Compound	Space group	Case	experiment	Theory	Remark	Result
Ag$_{2}$Pd$_{7}$	-	thin film exposing the (10$\bar{1}$1) face, about 11 Å thick ({311} on the underlying cubic axes), with Cd for the outermost Ag	-	HSE06 hybrid DFT	-	calculated band gap 0.00 eV
L12 Pd$_{3}$Y	-	-	-	r2SCAN meta-GGA	-	density of states within about 0.2 eV of the Fermi level 0.387 states/eV per atom; mean Fermi velocity 5.359 10⁵ m/s
ZnMg$_{5}$Ba$_{3}$Sb$_{6}$	P31m	-	-	DFT (PBEsol)	-	formation energy -0.73 eV per atom
Ta4NbCN4	P3m1	Sb substituting for Nb, 1 in 4	-	r2SCAN meta-GGA	-	substitution energy 5.37 eV
SnPO$_{3}$F	P2$_{1}$/c	2D sheet, 1 layer	-	HSE06 hybrid DFT	-	ionization energy 7.34 eV
CuAu-type InCuS$_{2}$	-	phosphorus-for-sulfur substitution, 1 in 16	undoped InCuS2 (chalcopyrite): band gap = 1.5 eV (direct, rounded value)	HSE06 hybrid DFT	-	calculated widest gap near the Fermi level 1.002 eV; calculated gap between filled and empty levels 0.000 eV
GaAlZn$_{4}$Ag$_{2}$Se$_{8}$	Amm2	-	-	DFT (PBEsol)	-	electron effective mass 0.08 electron masses
Sc$_{5}$PS$_{4}$(001) slab	Immm	9.1 Å film	-	DFT (PBEsol)	-	surface energy 1.23 J/m²
Zn$_{2}$Si$_{2}$As$_{3}$Sb	C2	-	-	HSE06 hybrid DFT	-	calculated widest gap near the Fermi level 1.397 eV; calculated gap between filled and empty levels 1.397 eV
La$_{2}$MgO$_{4}$(110) slab	Cmce	10.0 Å film	-	WC	-	electron affinity 1.12 eV
Cu$_{2}$BeCl$_{4}$	I$\bar{4}$2m	neutral missing copper atom, 35-atom cell, from the pure elements	-	r2SCAN meta-GGA	-	formation energy -0.15 eV
ZnMg$_{2}$Si(010) slab	Amm2	9.7 Å film	-	HISS	-	work function 4.18 eV
ZrRbKCl$_{4}$Br$_{2}$	I$\bar{4}$	-	-	r2SCAN meta-GGA	-	formation energy -2.16 eV per atom
AuCu	R-3m	Ni substituting for Au, 1 in 16	-	r2SCAN meta-GGA	-	density of states within about 0.4 eV of the Fermi level 0.320 states/eV per atom
La$_{2}$O	P4/mmm	phosphorus-for-oxygen substitution, 1 in 8	-	HSE06 hybrid DFT	-	density of states within about 0.4 eV of the Fermi level 0.716 states/eV per atom
Ti$_{3}$Hf$_{2}$Si$_{4}$	P2$_{1}$/c	-	-	r2SCAN+SOC	-	density of states within about 0.4 eV of the Fermi level 0.556 states/eV per atom
InNi$_{4}$Y	F$\bar{4}$3m	neutral missing yttrium atom, 24-atom cell, from the pure elements	-	PET-OMat-S (machine-learned potential)	-	formation energy 2.89 eV
In$_{2}$Na$_{2}$SiS$_{6}$	Cc	neutral missing sodium atom (5-fold site), 44-atom cell	-	DFT (PBEsol)	-	net spin moment of the cell 1 μB; largest spin moment on one atom 0.243 μB
Al$_{2}$CO	P$\bar{4}$m2	nitrogen-for-carbon substitution, 1 in 8	-	HSE06 hybrid DFT	-	calculated widest gap near the Fermi level 1.415 eV; calculated gap between filled and empty levels 0.000 eV
Ag$_{2}$Sb$_{2}$Se$_{5}$S	Cm	-	-	HSE06 hybrid DFT	doubtful: it includes the strain energy of another functional's geometry	formation energy -0.11 eV per atom
Hg$_{2}$CdSTe$_{2}$(100) slab	Imm2	6.7 Å film	-	r2SCAN meta-GGA	-	ionization energy 5.23 eV
ZnHgS$_{2}$(010) slab	Pna2$_{1}$	11.9 Å film	-	EV93	-	ionization energy 5.55 eV
MoW$_{3}$S$_{8}$	P$\bar{6}$m2	-	Mo0.25W0.75S2 (alloy, P63/mmc): optical gap = 1.9 eV (1 layer, reflectance contrast at room temperature)	HSE06+D3(BJ)	-	calculated widest gap near the Fermi level 1.294 eV; calculated gap between filled and empty levels 1.294 eV
Ru$_{6}$NbTa	I4/mmm	neutral missing tantalum atom, 32-atom cell	-	r2SCAN meta-GGA	-	density of states within about 0.4 eV of the Fermi level 1.109 states/eV per atom